First-principles data

* HfZr₄N₅ (hafnium zirconium nitride) [I4/m, #87], neutral point defect Nᵢ, supercell size: 30 atoms, reference: pure elements: r²SCAN defect formation enthalpy ΔHf 2.3 eV
* 1T-nickel ditelluride(101̄0) surface, t_film = 13.3 Å: GGA-PBE work function Φ 4.7 eV; vs lab value: NiTe2 (P-3m1): work function 4.5 eV (single crystal, (0001) face, 300 K, low-energy cutoff in two-photon photoemission)
* C₅Si₃ [P3m1, #156]: GFN1-xTB (tight binding) alloy formation energy referenced to the P63/mmc phases of carbon and silicon 519.4 meV/atom
* InAuNiSn [P3m1]: PET-OMat-S (machine-learned potential) GH 28.83 GPa, modulus of elasticity (Hill average) 77.77 GPa, C11 111.5 GPa, C12 75.06 GPa, C13 58.75 GPa, C33 168.7 GPa